First-principles data

Crystal & Symmetry & Case & experiment & Method & Remark & Maximum spin magnetic moment on a single atom [Bohr magnetons] \\
\hline
SrMn$_{2}$F$_{6}$ & C2/m, monoclinic & (010) facet, 8.1-Å-thick slab & - & r2SCAN+rVV10 & not the ground state & 4.407 \\
Sr$_{2}$IrO$_{4}$ & I4/mmm, tetragonal & - & Sr2IrO4 (single-layer Ruddlesden-Popper, tetragonal, I41/acd): ordered moment 0.29 μB (for Ir, neutron powder diffraction) & HISS & - & 0.583 \\
MnK$_{2}$H$_{6}$ & Fm-3m & (110) surface plane, film 8.6 angstroms in thickness & - & r²SCAN & - & 2.568 \\
Ag$_{6}$NiF$_{8}$ & R-3, rhombohedral & - & - & HSE & - & 1.776 \\